DFT results

| formula | symmetry | case | theory | remark | result | experiment |
|---|---|---|---|---|---|---|
| Cu2 O6 Si1 Sn1 | Pmm2 | - | DFT-HSE06 | not the ground state | theoretical band gap 2.75 eV | - |
| Y2Au2Ga | Cmmm | - | LDA (VWN) | - | N(E) within ~0.2 eV of E_F 0.640 states/eV per atom | - |
| Ag3 Cu1 Ge2 S4 Te2 | P1 | - | DFT-r2SCAN | - | average distance between Cu and its 4 nearest neighbours 2.380 angstrom | - |
| anatase-type ZrO2 | - | - | DFT-HSE06 | - | theoretical minimum direct energy gap 5.797 eV | ZrO2 (monoclinic, P21/c): smallest direct gap = 5.3 eV (electron energy loss spectroscopy) |
| Mg4Sc3Ag | Im-3m | - | DFT-PBEsol | - | formation enthalpy -0.03 eV/atom | - |
| Au3 P1 Y1 | I4mm | - | mBEEF | doubtful: it relaxed to a cell whose proportions differ from the given one's by over 8% | formation enthalpy -0.62 eV/atom | - |
| F6 Ga1 Nb1 | P312 | - | rMS-RPBEl | - | theoretical minimum direct energy gap 4.102 eV | - |
| Fr2CaCl4 | I4/mmm | - | DFT-r2SCAN | - | static ε_r 7.0 | - |
| Hf1 Pt1 Se6 Sn1 | R3 | +1.2% biaxial strain in the (0001) plane | r2SCAN+rVV10 | - | theoretical band gap 0.77 eV | - |
| Ag2 Ge1 Hg1 S2 Se2 | C2 | - | DFT-r2SCAN | doubtful | orientationally averaged effective hole mass (harmonic average) 0.292 m0 | - |
| Hg2 S1 Se1 | P3m1 | - | DFT-r2SCAN | - | E − E(I-42d) 7.80 meV atom⁻¹ | - |
| K1 Na2 O3 P1 S1 | Cm | - | r2SCAN+D3(BJ) | doubtful: it includes the strain energy of another functional's geometry | formation enthalpy -2.13 eV/atom | - |
| Ba1 Mg2 Sr1 | P4/mmm | - | DFT-HSE06 | - | volume per atom 39.7 A^3/atom | - |
| F1 La1 S1 | R-3m | - | DFT-PBEsol | - | E − E(P4/nmm) 119.7 meV atom⁻¹ | - |
| K2 Pd1 Se2 | Cmc2_1 | - | r2SCAN+D3(BJ)-ATM | - | mean clamped-ion dielectric constant 5.708; direction-averaged n(0) 2.389 | - |
| Rh3 Y2 Zr1 | P-3m1 | - | DFT-HSE06 | - | formation enthalpy -0.99 eV/atom | - |